Computed values

crystal  symmetry  case  method  remark  result  measured
orthorhombic rhodium indium antimonide RhInSb  Aem2, #39  -  r2SCAN+rVV10  -  E_f -0.42 eV per atom  -
ErCu6Al6  Immm  -  r²SCAN  4f moments left out  magnetization M 0.00 μB per atom  -
cubic magnesium telluride MgTe  Fm-3m, #225  -  r²SCAN  -  mean atomic volume 26.3 Å3/atom  MgTe (P63mc): volume = 32.42 Å³/atom (diffraction)
θ-Al₂O₃  -  -  PBEsol  -  bulk elastic modulus 192 GPa  Al2O3 (phase not stated): bulk modulus = 254.4 GPa (298 K, crystalline)
tetragonal intermetallic CoSn₂  I4/mcm, #140  -  r²SCAN  -  mass density 9.03 g/cc; E_hull (compound itself excluded from the hull) 116 meV per atom; energy of cohesion 3.60 eV per atom; electronic density of states at the Fermi level N(EF) 0.29 per eV per atom  -
orthorhombic rubidium copper sulfide RbCu₅S₃  Pmma, #51  -  HSE06  -  computed electronic band gap 1.11 eV  -
Pt2AlTe6  P-31m  -  r2SCAN+D4  -  bulk elastic modulus 34 GPa  -
orthorhombic barium silver telluride BaAg₂Te₂  Pnma, #62  -  r²SCAN  -  r2SCAN-calculated ε_inf 9.10  -
tetragonal intermetallic ZrPt₆Sn  P4/mmm, #123  (111) surface plane  r2SCAN+rVV10  -  specific surface energy 2.23 J m⁻²  -
Sr8LuHf7N16  C2/m  -  r2SCANh  -  computed electronic band gap 0.00 eV  -
Mn5Ga6  C2/m  no spin  r²SCAN  -  mass density 8.05 g/cc; energy of cohesion 2.73 eV per atom; electronic density of states at the Fermi level N(EF) 0.929 per eV per atom  -
monoclinic hafnium vanadium carbide Hf₂V₂C₃  C2/m, #12  Bᵢ  r²SCAN  -  B binding energy (one added atom) -0.37 eV; excess volume of the cell with one added B atom over the pristine cell 4.5 Å³; net cell magnetic moment change ΔM for one added B atom 0.00 μB  -
Ho4CdS2  Cmcm  -  r²SCAN  -  elongation of the Wulff shape 1.12; flatness of the Wulff construction 1.04; proportion of the equilibrium particle surface occupied by the dominant facet type 51 %; Wulff-shape surface energy Σγ_hkl A_hkl/ΣA_hkl 1.01 J m⁻²; formation energy E_f of 5 nm NPs -1.227 eV per atom; sphericity of the equilibrium crystal shape 0.90  -
monoclinic Ge1 Hf1 O5 Sr1  C2/c, #15  Ti(Hf)  the study of a defect in HSE06 (with r2SCAN's lattice and size correction)  -  donor ionisation energy EC − ED calculated with HSE06 4.42 eV; EA − E_VBM of the defect (HSE06) 4.25 eV; HSE06 depth of the defect's deepest level from the nearer band edge 1.26 eV  -
tetragonal silver cadmium tin telluride Ag₂CdSnTe₄  I-42m, #121  Cuᵢ  a hydrogen-like model (on r2SCAN's band mass)  a hydrogen-like estimate  depth of the donor charge transition level from the CBM 0.01 eV; ionisation energy of the defect's deepest level with respect to the closer band edge 0.01 eV  -
tetragonal intermetallic KAu₄Sn₂  I-4c2, #120  (100) surface plane  r²SCAN  -  specific surface energy 0.40 J m⁻²  -
monoclinic intermetallic BaAu₁₁Zn  C2/m, #12  (001) surface plane  RPBE  -  Ead of O using RPBE 1.38 eV; Ead of C using RPBE 4.13 eV; difference in energy of adsorption (C minus O) at the GGA-RPBE level 2.75 eV  -
monoclinic dysprosium thulium sulfide Dy₂Tm₃S₆  C2/m, #12  -  r²SCAN  -  E_f -2.36 eV per atom  -
CdSiN2  Pna21  -  HSE06  -  minimum vertical separation between the two lowest conduction bands near the CBM (HSE06, up to 5 eV) 2.60 eV  -
cubic gallium aluminum arsenide Ga₇AlAs₈  F-43m, #216  (100) surface plane  r²SCAN  -  specific surface energy 0.97 J m⁻²  -
VS2Cl2  P-1  (010) surface  r2SCAN+D4  -  specific surface energy 0.20 J m⁻²  -
rhombohedral iridium sulfide Ir₃S₈  R-3, #148  (10-11) surface plane, slab: large  RPBE  -  E_ads of OH (RPBE) 0.34 eV; E_ads of OOH (RPBE) 3.57 eV; difference in adsorption energies ΔΔE_ads(OH − OOH) at the RPBE level -3.228 eV  -
monoclinic scandium technetium silicide Sc₂Tc₃Si₄  P2₁/c, #14  (10-2) surface plane  r²SCAN  -  work function Φ 3.77 eV  -
BaCu2Te2  Pnma  -  HSE06  -  computed electronic band gap 1.28 eV  -
BaZn(SeO3)2  P21/c  (010) surface  r2SCAN+rVV10  -  ionisation energy 6.34 eV  -
orthorhombic intermetallic Ta₃Co₅  Cmcm, #63  -  r²SCAN  -  energy cost of the most favourable interchange of two atoms of different species 0.94 eV  -
double perovskite Ba₂ScTaO₆  Fm-3m, #225  (100) surface plane  r2SCAN+rVV10  from the mean of two faces 2.3 eV apart  electron affinity at the semilocal level 1.46 eV; VBM depth below vacuum (semi-local functional) 5.10 eV  -
orthorhombic calcium niobium oxide CaNb₂O₄  Pbcm, #57  (010) surface plane  the study of adsorption in HSE06+D4 (starting from r2SCAN's structures)  at this coverage  hydrogen adsorption energy E_ads at the HSE06-D4 level 0.59 eV  -
CuSbS2  Pnma  (101) surface  r²SCAN  -  specific surface energy 0.31 J m⁻²  -
L12 Ni₃Si  -  -  r²SCAN  -  E_f -0.43 eV per atom  formation enthalpy = -149 kJ/mol (298 K)
orthorhombic tantalum molybdenum fluoride TaMo₇F₄₈  Immm, #71  -  HSE06+D3  the magnetic order is undecided  magnetization M 0.02 μB per atom  -
orthorhombic strontium copper germanide Sr₃Cu₄Ge₄  Immm, #71  -  r²SCAN  -  mass density 5.84 g/cc; E_hull (compound itself excluded from the hull) 30 meV per atom; energy of cohesion 3.75 eV per atom; electronic density of states at the Fermi level N(EF) 0.40 per eV per atom  -